Computed values

trigonal Ba₂SrSi₆ [P3̄m1, No. 164] by PBEsol -> cell length a 4.021 Å, lattice parameter c 15.44 Å, crystal density 4.077 g/cc, average nearest-neighbor distance ⟨dNN⟩ 2.684 Å, smallest first-neighbour distance of strontium 3.148 Å, d_max from Sr to its first coordination shell 3.148 Å
orthorhombic Ag₇Cd [Cmmm, No. 65], +1% equibiaxial strain in (010) by LDA -> theoretical band gap 0.00 eV
monoclinic SnSi₄C₂Ge₃ [Cm, No. 8], uniaxial strain ε = -2% along [001] by PBE -> mean atomic volume 17.2 Å³ per atom
hexagonal PbSb [P6̄m2, No. 187] by LDA -> density of states N(E) averaged over approximately EF ± 0.2 eV 0.555 states/eV per atom
PbSi5N8 [Pm] by LDA -> crystal density 4.858 g/cc, average nearest-neighbor distance ⟨dNN⟩ 1.756 Å, cell length a 7.620 Å, unit cell dimension b 2.984 Å, lattice parameter c 7.837 Å, lattice angle β of the conventional cell 118.1 °
monoclinic InBAl₂As₄ [Pm, No. 6] by LDA -> heat of formation -0.14 eV per atom
hexagonal LaCrGe₃ [P6₃/mmc, No. 194], ferromagnetic order by PBE -> mean atomic volume 19.3 Å³ per atom [measured: LaCrGe3 (P63/mmc): volume = 19.20 Å³/atom (295 K, diffraction)]
SnGe3 [R3m], +1% biaxial strain in the (11-20) plane by PET-MAD-S 1.6 (machine-learned potential) -> mean atomic volume 26.5 Å³ per atom
Cr2Mn3B2 [C2/c] by PBE -> cell length a 11.47 Å, unit cell dimension b 4.441 Å, lattice parameter c 5.270 Å, lattice angle β of the conventional cell 97.00 °
tetragonal tungsten trioxide [P4/ncc, No. 130], uniaxial strain ε = +3% along [110] by PBEsol (remark: doubtful) -> directional harmonic mean hole mass ⟨1/mh*⟩⁻¹ 1.626 mₑ, energy difference ΔE with respect to the unstrained lattice 7.699 meV/atom
tetragonal PtNi₂ [I4/mmm, No. 139], uniaxial strain ε = +0.8% along [110] by PBE -> total magnetic moment per atom 0.55 μB/atom
monoclinic LaScHf₂O₇ [C2/c, No. 15], ordered C2 structure with 33% unlike-atom pairs by SevenNet-0 (machine-learned potential) -> mean atomic volume 16.6 Å³ per atom
monoclinic Zr₄Ti₂NbMoSi₈ [Cm, No. 8], uniaxial strain ε = -1.6% along [010] by PBE -> d_max from Mo to its first coordination shell 2.809 Å, mean transverse normal strain 0.515 %
rhombohedral silver chromium disulfide [R3m, No. 160], -4.5% equibiaxial strain in (0001) by revTPSS -> total magnetic moment per atom 0.75 μB/atom
rhombohedral PbMgI₄ [R3̄m, No. 166] by rev-vdW-DF2 -> crystal density 5.469 g/cc, average nearest-neighbor distance ⟨dNN⟩ 2.978 Å, cell length a 5.957 Å, mean bond length between the Pb site and its 2 nearest neighbours 3.181 Å
Zr2SSeTe2 [P3m1] by LDA -> mean atomic volume 25.7 Å³ per atom
cubic Ga₃InSb₄ [P4̄3m, No. 215] by PET-OMAD-S (machine-learned potential) -> Vickers hardness (empirical model) 3.752 GPa, speed of sound (longitudinal, polycrystalline) 3.794 km/s, isotropic aggregate VS 2.104 km/s, Debye temperature derived from elastic moduli 224.6 K
orthorhombic ZrTi₃Si₄ [Pmm2, No. 25], at 5 GPa by PBE -> d_max from Si to its first coordination shell 2.896 Å, ΔV/V0 -5.344 %
SnGeSi6 [R3m] by LDA -> K0 85 GPa
rhombohedral lutetium oxide [R3̄c, No. 167] by TPSS (remark: doubtful: the result may have an error that comes from the set-up or the analysis) -> mean atomic volume 12.8 Å³ per atom [measured: Lu2O3 (I213): volume = 14.02 Å³/atom (diffraction)]
rhombohedral In₃Ga₃AlSb₇ [R3m, No. 160] by LAK -> mean atomic volume 33.7 Å³ per atom
cubic gallium [Fm3̄m, No. 225] by PBEsol -> density of states N(E) averaged over approximately EF ± 0.2 eV 0.393 states/eV per atom, mean Fermi velocity ⟨vF⟩ 16.10 10⁵ m/s, second-order elastic constant C11 56.91 GPa, second-order elastic constant C12 60.72 GPa, second-order elastic constant C44 9.24 GPa
orthorhombic La₂PtSi₆ [Amm2, No. 38], -2.4% equibiaxial strain in (001) by PET-OMat-S (machine-learned potential) -> mean atomic volume 19.9 Å³ per atom
orthorhombic Sn₃Si₃C₂Ge₄ [Pmm2, No. 25], -2% equibiaxial strain in (100) by PBEsol -> density of states N(E) averaged over approximately EF ± 0.4 eV 0.133 states/eV per atom, energy difference ΔE with respect to the unstrained lattice 5.130 meV/atom, mean biaxial stress (tension positive) -2.333 GPa
hexagonal Sc₂InGaO₆ [P6̄m2, No. 187] by SevenNet-l3i5 (machine-learned potential) -> second-order elastic constant C44 75.18 GPa, ν (Hill average) 0.336, speed of sound (longitudinal, polycrystalline) 7.029 km/s, isotropic aggregate VS 3.494 km/s, Debye temperature derived from elastic moduli 504.6 K
trigonal WHfSTe₃ [P3m1, No. 156], at the lattice parameters of WMoSTe₃ by r2SCAN+rVV10 -> density of states N(E) averaged over approximately EF ± 0.2 eV 0.390 states/eV per atom
zinc-blende lithium chloride by r2SCAN -> mean atomic volume 20.4 Å³ per atom [measured: LiCl (Fm-3m): volume = 17.00 Å³/atom (diffraction)]
rhombohedral Cs₄HfZrI₁₂ [R3̄m, No. 166], -1% equibiaxial strain in (101̄0) by PET-OMat-S (machine-learned potential) -> mean atomic volume 47.6 Å³ per atom
rhombohedral NaBiH₆ [R3̄, No. 148], +0.75% equibiaxial strain in (0001) by PBE (remark: doubtful) -> cell length a 5.123 Å, lattice parameter c 14.83 Å
hexagonal MoSSe [P6̄m2, No. 187], ordered P6̄m2 structure with 30% unlike-atom pairs by PBE+D3(BJ) -> mean atomic volume 18.4 Å³ per atom
wurtzite gallium arsenide [P6₃mc, No. 186] by PBE+D3 -> K0 67 GPa [measured: GaAs (F-43m): bulk modulus = 76.9 GPa]
Pb3As2O8 [C2] by mBJ (remark: doubtful) -> electron effective mass m* 1.36 mₑ